A (001) slab of zirconium cobalt germanide ZrCoGe (space group P4/nmm) (film 19.2 angstroms in thickness) was studied in LDA, where its DOS within ~0.2 eV of E_F equals 0.841 states/eV per atom.

Within PBEsol, BaVS3 (barium vanadium trisulfide) (space group Cmc21) is found to have a V/N of 20.8 Å3/atom. In the lab, BaVS3 (Cmc21) shows a volume of 21.73 Å³/atom (diffraction).

Within r²SCAN, Zr substituting for Ti (next to 6 N) in TiMoCN (space group P-3m1) (1 in 8) is found to have a substitution energy E_sub of 0.61 eV.

Pb5STeSe3 (space group Imm2) was studied in r²SCAN (remark: doubtful: the cell and its end members may not have kept one structure), where its mixing energy relative to Pb5SSe4 and Pb5STe4 in the Immm structure equals 12.66 meV atom⁻¹.

Within PBEsol, a (11-20) slab of intermetallic LaAg2Sn (space group P63/mmc) (film 11.9 angstroms in thickness) is found to have a surface energy per unit area of 1.00 J m-2.

A neutral La vacancy in LaIrIn4 (space group Pmma) (24-atom cell) was studied in PBEsol (remark: doubtful: the average over energy may be far from the value at the Fermi level itself, and can even change the other way), where its DOS within ~0.4 eV of E_F equals 0.316 states/eV per atom.

Within HSE06, Sn7C (space group P-4m2) is found to have a calculated bandgap energy of 0.00 eV.

Y3Sc3RhPbSi (space group P-6) was studied in HSE06, where its calculated bandgap energy equals 0.00 eV.

Within r²SCAN, Sc4HfTiNb2Ge4 (space group I-42m) is found to have a V/N of 19.3 Å3/atom.

V substituting for Ge in GeS2 (space group I-42d) (1 in 16) was studied in SevenNet-0 (machine-learned potential), where its substitution energy E_sub equals -1.17 eV.

Within HISS, a (001) slab of intermetallic Ta8Au (space group I4/mmm) (film 5.1 angstroms in thickness) (remark: doubtful: it includes the strain energy of another functional's geometry) is found to have a surface energy per unit area of 3.12 J m-2.

Within r2SCAN+rVV10, a (110) slab of β-nickel diphosphate (film 5.0 angstroms in thickness) (remark: not the ground state) is found to have a largest atomic spin magnetic moment of 1.694 μB.